Cu2HgSnSe2Te2 (Fmm2, no. 42), -1% uniaxial strain along [010]; DFT-r2SCAN; lowest ω_opt(Γ) (< 0 if imaginary) 32.45 cm^-1
Na3AuSe2 (R-3c, no. 167); WC; Debye temperature from elastic constants 185.0 K
C15 TaV2, -1.6% biaxial strain in the (111) plane; r2SCAN+D3(BJ)-ATM; density of states N(E) averaged over approximately EF ± 0.2 eV 1.349 states/eV per atom; E(ε) − E(0) 3.664 meV per atom; mean in-plane stress σ∥ (positive = tensile) -3.581 GPa
Mg2Zn3Se3TeS (Cm, no. 8); DFT-HSE06 (remark: doubtful: it includes the strain energy of another functional's geometry); energy relative to the composition-weighted average of Mg2Zn3Se3Te2 and Mg2Zn3Se3S2 in their Cm forms 18.49 meV per atom
NbAu (P4/mmm, no. 123); BEEF-vdW; lowest ω_opt(Γ) (< 0 if imaginary) 124.6 cm^-1
Mg3CdZn2Se6 (P3m1, no. 156); TM (remark: doubtful: it includes the strain energy of another functional's geometry); heat of formation -0.90 eV atom⁻¹
gallium(III) antimonide (Pa-3, no. 205); MS-PBEl (remark: doubtful: it includes the strain energy of another functional's geometry); heat of formation -0.03 eV atom⁻¹ [experiment: GaSb (F-43m): formation enthalpy -45.91 kJ/mol (298 K, tin solution calorimetry)]
Mn3Cu (Pm-3m, no. 221), on the lattice of Mn3Pt; DFT-PBEsol; average nearest-neighbor distance ⟨dNN⟩ 2.540 Å; mean distance between the copper site and the 12 closest atoms 2.540 Å